1. NaCl-type calcium monotelluride, -1% equibiaxial strain in (001): PBE+D3(BJ) cell volume per atom 30.6 Å3/atom; vs experiment: unstrained CaTe (Fm-3m): volume 31.93 Å³/atom (diffraction)
2. AlB2-type YB2 (space group P6/mmm), -1.5% biaxial strain in the (10-10) plane: DFT (r2SCAN) density of states N(E) averaged over approximately EF ± 0.2 eV 0.278 states/eV per atom, mean carrier speed at the Fermi energy 6.524 10⁵ m/s, E_strained − E_unstrained 7.337 meV per atom, mean in-plane stress (negative in compression) -6.632 GPa
3. fcc copper, +0.8% equibiaxial strain in (001): EAM (force field) E_strained − E_unstrained 0.449 meV per atom, mean in-plane stress (negative in compression) 0.749 GPa
4. Bi₂Mg₂Ca (space group P3̄m1, No. 164): WC cell volume per atom 29.8 Å3/atom; vs experiment: volume 29.76 Å³/atom (diffraction)
5. rhombohedral aluminium trifluoride, -3% equibiaxial strain in (0001): PET-OMat-S (machine-learned potential) lattice thermal conductivity at 300 K, averaged over x, y and z 18.82 W/m-K, lattice thermal conductivity perpendicular to the c axis at 300 K 16.32 W/m-K, κL along the c axis at 300 K 23.84 W/m-K, Tr(κL)/3 at 300 K with zero isotopic mass variance 18.82 W/m-K; vs experiment: AlF3 (phase not stated): thermal conductivity 0.31 W/(m K) (cross-plane, 0.194-0.544 um film on sapphire)
6. potassium lanthanum sulfide (space group R3̄m, No. 166), at p = 3 GPa: DFT (PBEsol) cell volume per atom 26.4 Å3/atom; vs experiment: KLaS2 (R-3m) at ambient pressure: volume 28.79 Å³/atom (300 K, diffraction)
7. B1 lead monoselenide, +2.4% uniaxial strain parallel to [001]: DFT (PBEsol) (remark: without LO-TO splitting) highest-frequency Γ mode without LO–TO splitting 53 1/cm; vs experiment: unstrained PbSe (Fm-3m): zone-centre TO phonon 44 cm⁻¹ (300 K)
8. rocksalt rubidium fluoride, at p = 2 GPa: GW (G0W0@PBE) calculated Eg^dir 9.373 eV; vs experiment: RbF (Fm-3m) at ambient pressure: band gap 10.3 eV
9. B2 AuMg, -2.4% uniaxial strain parallel to [001]: EAM (force field) (remark: without LO-TO splitting) highest-frequency Γ mode without LO–TO splitting 258 1/cm
10. tetragonal CsAuBr3 perovskite (space group I4/mmm): DFT (PBEsol) hole effective mass mh* harmonically averaged over directions 0.137 m₀, VRH shear modulus G 6.96 GPa, isotropic Young's modulus in the Voigt–Reuss–Hill (VRH) scheme 18.35 GPa, C11 31.76 GPa, C12 20.54 GPa, C13 4.43 GPa
11. alpha-scandium, -4.5% uniaxial strain parallel to [0001]: DFT (r2SCAN) density of states N(E) averaged over approximately EF ± 0.2 eV 1.765 states/eV per atom, mean carrier speed at the Fermi energy 2.646 10⁵ m/s, direction-averaged Drude plasma frequency 4.053 eV, ħω_p,ab 3.368 eV, Drude plasma energy ħω_p along the c axis 5.159 eV, mean ρ0 × λ over crystal directions 8.929 10⁻¹⁶ Ω m²
12. Al3P2N (space group Cmc21): DFT (PBEsol) mean P–neighbor distance (4 nearest neighbors) 2.362 Å